Computed values

Task: estimate the r2SCAN meta-GGA result for monoclinic TiNbGe₂Si₂ (C2, No. 5).
Answer: unit-cell parameter a 4.899 Å, b lattice parameter 8.515 Å, c 4.996 Å, crystal density 6.253 g/cm³, average distance from each atom to its closest neighbor 2.582 Å and ∠(a, c) of the conventional cell 119.3 deg

Task: estimate the r2SCAN meta-GGA result for Sc3CoAl3Ge2 (P-62m).
Answer: unit-cell parameter a 6.632 Å, c 3.965 Å, crystal density 4.618 g/cm³ and average distance from each atom to its closest neighbor 2.583 Å

Task: estimate the r2SCAN meta-GGA result for tetragonal Fe₂Co (I4/mmm, No. 139) (at 12 GPa).
Answer: unit-cell parameter a 2.783 Å, c 8.444 Å, crystal density 8.662 g/cm³, average distance from each atom to its closest neighbor 2.406 Å, minimum first-shell coordination distance d_min of Co 2.406 Å and longest center-to-vertex distance in the Co coordination polyhedron 2.406 Å

Task: estimate the HSE06 hybrid DFT result for tetragonal Cd₂Hg₂ZnS₅ (I4̄m2, No. 119).
Answer: unit-cell parameter a 4.093 Å, c 29.21 Å, crystal density 5.781 g/cm³, average distance from each atom to its closest neighbor 2.497 Å, minimum first-shell coordination distance d_min of S 2.388 Å and longest center-to-vertex distance in the S coordination polyhedron 2.556 Å

Q: What does r2SCAN meta-GGA give for Be4ZrTi (Immm) (-0.5% biaxial strain in the (001) plane)?
A: The unit-cell parameter a is 3.706 Å, the b lattice parameter is 6.103 Å, the c is 6.584 Å, the crystal density is 3.906 g/cm³, the average distance from each atom to its closest neighbor is 2.311 Å and the minimum first-shell coordination distance d_min of Ti is 2.554 Å.

Task: estimate the r2SCAN meta-GGA result for rhombohedral ZnHfO₃ (R3c, No. 161) (-0.75% uniaxial strain along [1-100]).
Answer: unit-cell parameter a 5.256 Å, c 14.36 Å, crystal density 8.421 g/cm³, average distance from each atom to its closest neighbor 1.999 Å, minimum first-shell coordination distance d_min of Zn 1.985 Å and longest center-to-vertex distance in the Zn coordination polyhedron 1.993 Å

Task: estimate the HSE06 hybrid DFT result for Al8P5Sb3 (Pm) (+0.75% biaxial strain in the (010) plane).
Answer: unit-cell parameter a 6.674 Å, b lattice parameter 4.017 Å, c 14.14 Å, crystal density 3.223 g/cm³, average distance from each atom to its closest neighbor 2.435 Å and minimum first-shell coordination distance d_min of Sb 2.590 Å

Task: estimate the r2SCAN meta-GGA result for tetragonal Rb₂WOCl₅ (I4mm, No. 107).
Answer: unit-cell parameter a 6.981 Å, c 9.995 Å, crystal density 3.736 g/cm³ and average distance from each atom to its closest neighbor 2.501 Å

Task: estimate the HSE06 hybrid DFT result for trigonal Zn₂STe (P3m1, No. 156) (+2.4% biaxial strain in the (11-20) plane).
Answer: unit-cell parameter a 4.153 Å, c 20.59 Å, crystal density 4.803 g/cm³, average distance from each atom to its closest neighbor 2.466 Å, minimum first-shell coordination distance d_min of S 2.369 Å and longest center-to-vertex distance in the S coordination polyhedron 2.517 Å

Task: estimate the r2SCAN meta-GGA result for tetragonal FeCu₄S₄ (I4̄2m, No. 121) (at 4.5 GPa).
Answer: unit-cell parameter a 5.251 Å, c 10.36 Å, crystal density 5.093 g/cm³, average distance from each atom to its closest neighbor 2.251 Å, minimum first-shell coordination distance d_min of Cu 2.242 Å and longest center-to-vertex distance in the Cu coordination polyhedron 2.271 Å

Q: What does r2SCAN meta-GGA give for orthorhombic Ir₂AuZn₃ (Cmmm, No. 65)?
A: The unit-cell parameter a is 4.219 Å, the b lattice parameter is 12.72 Å, the c is 3.147 Å, the crystal density is 15.29 g/cm³ and the average distance from each atom to its closest neighbor is 2.602 Å.

Q: What does HSE06 hybrid DFT give for BaYAgSe3 (Cmcm)?
A: The unit-cell parameter a is 4.271 Å, the b lattice parameter is 14.22 Å, the c is 10.74 Å, the crystal density is 5.814 g/cm³ and the average distance from each atom to its closest neighbor is 2.773 Å.
When it is measured, a = 4.239, b = 14.03, c = 10.636 Å (diffraction, on the paper's own axes).

Task: estimate the r2SCAN meta-GGA result for tetragonal Ga₂Se₂Te (I4₁md, No. 109) (-1% uniaxial strain along [001]).
Answer: unit-cell parameter a 7.354 Å, c 10.72 Å, crystal density 4.870 g/cm³, average distance from each atom to its closest neighbor 2.450 Å, minimum first-shell coordination distance d_min of Se 2.419 Å and longest center-to-vertex distance in the Se coordination polyhedron 2.473 Å
In experiments on unstrained Ga2Se2Te (I41md), a = 7.261, c = 10.72 Å (diffraction).

Q: What does r2SCAN meta-GGA give for orthorhombic PdNi₃Si₄ (Amm2, No. 38) (-2% biaxial strain in the (100) plane)?
A: The unit-cell parameter a is 3.386 Å, the b lattice parameter is 6.029 Å, the c is 9.321 Å, the crystal density is 6.891 g/cm³, the average distance from each atom to its closest neighbor is 2.297 Å and the minimum first-shell coordination distance d_min of Si is 2.279 Å.

Task: estimate the HSE06 hybrid DFT result for anatase-type zirconium(IV) oxide (at 4 GPa).
Answer: unit-cell parameter a 3.981 Å, c 10.58 Å, crystal density 4.881 g/cm³, average distance from each atom to its closest neighbor 2.055 Å, minimum first-shell coordination distance d_min of O 2.055 Å and longest center-to-vertex distance in the O coordination polyhedron 2.134 Å
In the lab, ZrO2 (monoclinic, P21/c) at ambient pressure shows a density of 5.83 g/cm³ (theoretical density).

Task: estimate the r2SCAN+D3(BJ) result for 3R-MoSSe (R3m) (-1.5% biaxial strain in the (0001) plane).
Answer: unit-cell parameter a 3.189 Å, c 19.08 Å, crystal density 6.138 g/cm³, average distance from each atom to its closest neighbor 2.435 Å, minimum first-shell coordination distance d_min of Se 2.512 Å and longest center-to-vertex distance in the Se coordination polyhedron 2.512 Å

Q: What does DFT (PBEsol) give for tetragonal SrAl₄ (I4/mmm, No. 139)?
A: The unit-cell parameter a is 4.406 Å, the c is 11.21 Å, the crystal density is 2.984 g/cm³ and the average distance from each atom to its closest neighbor is 2.779 Å.
In experiments on it, a = 4.461, c = 11.209 Å and the density is 2.948 g/cm³ (X-ray density).

Q: What does r2SCAN meta-GGA give for orthorhombic CrRh (Pmma, No. 51)?
A: The unit-cell parameter a is 4.153 Å, the b lattice parameter is 2.640 Å, the c is 4.583 Å, the crystal density is 10.24 g/cm³, the average distance from each atom to its closest neighbor is 2.551 Å and the minimum first-shell coordination distance d_min of Cr is 2.544 Å.

Q: What does r2SCAN meta-GGA give for orthorhombic Cd₂Zn₃S₂Se₃ (Imm2, No. 44)?
A: The unit-cell parameter a is 4.030 Å, the b lattice parameter is 4.049 Å, the c is 28.99 Å, the crystal density is 5.068 g/cm³, the average distance from each atom to its closest neighbor is 2.463 Å and the minimum first-shell coordination distance d_min of Se is 2.455 Å.

Q: What does DFT (PBEsol) give for triclinic TlHHfF₆ (P1, No. 1) (remark: doubtful)?
A: The unit-cell parameter a is 5.127 Å and the b lattice parameter is 5.555 Å.

Task: estimate the r2SCAN meta-GGA result for rhombohedral ScAuO₂ (R3̄m, No. 166) (+1% biaxial strain in the (0001) plane).
Answer: unit-cell parameter a 3.278 Å, c 18.18 Å, crystal density 8.066 g/cm³, average distance from each atom to its closest neighbor 2.066 Å, minimum first-shell coordination distance d_min of Au 2.043 Å and longest center-to-vertex distance in the Au coordination polyhedron 2.043 Å

Q: What does r2SCAN meta-GGA give for B2 TiRu (-1.5% uniaxial strain along [111])?
A: The unit-cell parameter a is 3.061 Å, the crystal density is 8.622 g/cm³, the average distance from each atom to its closest neighbor is 2.616 Å, the minimum first-shell coordination distance d_min of Ti is 2.616 Å, the longest center-to-vertex distance in the Ti coordination polyhedron is 2.663 Å and the mean transverse normal strain is 0.495 %.
Experimentally, unstrained TiRu (CsCl type, Pm-3m) has a = 3.06 Å.

Q: What does r2SCAN meta-GGA give for rhombohedral YSc₅AlN₇ (R3m, No. 160)?
A: The unit-cell parameter a is 3.184 Å, the c is 54.47 Å, the crystal density is 4.570 g/cm³, the average distance from each atom to its closest neighbor is 2.236 Å, the minimum first-shell coordination distance d_min of Al is 2.153 Å and the longest center-to-vertex distance in the Al coordination polyhedron is 2.154 Å.

Q: What does r2SCAN meta-GGA give for rhombohedral GaAlNP (R3m, No. 160) (+1% biaxial strain in the (0001) plane)?
A: The unit-cell parameter a is 3.554 Å, the c is 17.28 Å, the crystal density is 3.733 g/cm³, the average distance from each atom to its closest neighbor is 2.040 Å, the minimum first-shell coordination distance d_min of Ga is 2.135 Å and the longest center-to-vertex distance in the Ga coordination polyhedron is 2.325 Å.

Q: What does r2SCAN meta-GGA give for D03-ordered triiron aluminide (+3.6% biaxial strain in the (111) plane)?
A: The unit-cell parameter a is 5.893 Å, the crystal density is 6.326 g/cm³, the average distance from each atom to its closest neighbor is 2.454 Å, the minimum first-shell coordination distance d_min of Fe is 2.448 Å, the longest center-to-vertex distance in the Fe coordination polyhedron is 2.585 Å and the out-of-plane strain ε_⊥ for the (111) orientation is -1.889 %.
Experiment gives unstrained Fe3Al (BiF3 type (D03), Fm-3m) a = 5.792 Å. Experiment gives unstrained Fe3Al (Fm-3m) a density of 6.7 g/cm³.

Q: What does HSE06 hybrid DFT give for orthorhombic aluminum orthoniobate (AlNbO₄) (Cmmm, No. 65) (+3% uniaxial strain along [100])?
A: The unit-cell parameter a is 6.547 Å, the b lattice parameter is 6.489 Å, the c is 2.963 Å, the crystal density is 4.851 g/cm³, the average distance from each atom to its closest neighbor is 1.953 Å and the minimum first-shell coordination distance d_min of Nb is 1.969 Å.

Q: What does r2SCAN meta-GGA give for cubic TiTaCr₄ (F4̄3m, No. 216)?
A: The unit-cell parameter a is 6.856 Å, the crystal density is 9.004 g/cm³, the average distance from each atom to its closest neighbor is 2.563 Å, the minimum first-shell coordination distance d_min of Ti is 2.842 Å and the longest center-to-vertex distance in the Ti coordination polyhedron is 2.969 Å.

Task: estimate the DFT (PBEsol) result for tetragonal LaRuAsO (P4/nmm, No. 129).
Answer: unit-cell parameter a 4.093 Å, c 8.419 Å, crystal density 7.792 g/cm³ and average distance from each atom to its closest neighbor 2.391 Å
Measurements on it find a = 4.119 Å.

Q: What does r2SCAN meta-GGA give for orthorhombic NbVO₅ (Ama2, No. 40) (+3.6% biaxial strain in the (001) plane)?
A: The unit-cell parameter a is 9.813 Å, the b lattice parameter is 8.005 Å, the c is 7.240 Å, the crystal density is 2.614 g/cm³, the average distance from each atom to its closest neighbor is 1.704 Å and the minimum first-shell coordination distance d_min of V is 1.704 Å.

Q: What does r2SCAN+D3(BJ) give for In4Se5S (Cm) (+1.2% uniaxial strain along [010])?
A: The unit-cell parameter a is 18.86 Å, the b lattice parameter is 3.956 Å, the c is 6.899 Å, the crystal density is 5.749 g/cm³, the average distance from each atom to its closest neighbor is 2.606 Å and the minimum first-shell coordination distance d_min of Se is 2.621 Å.

Task: estimate the r2SCAN meta-GGA result for bct indium metal (+2% uniaxial strain along [001]).
Answer: unit-cell parameter a 3.263 Å, c 4.936 Å, crystal density 7.258 g/cm³, average distance from each atom to its closest neighbor 3.263 Å, minimum first-shell coordination distance d_min of In 3.263 Å and longest center-to-vertex distance in the In coordination polyhedron 3.378 Å
Experimentally, unstrained In (A6, I4/mmm) has a = 3.25, c = 4.95 Å (body-centred tetragonal cell). Experimentally, unstrained In (distorted fcc, I4/mmm) has a density of 7.3 g/cm³.

Q: What does r2SCAN meta-GGA give for trigonal LaAgCdAs₂ (P3m1, No. 156)?
A: The unit-cell parameter a is 4.429 Å, the c is 7.157 Å, the crystal density is 6.953 g/cm³ and the average distance from each atom to its closest neighbor is 2.777 Å.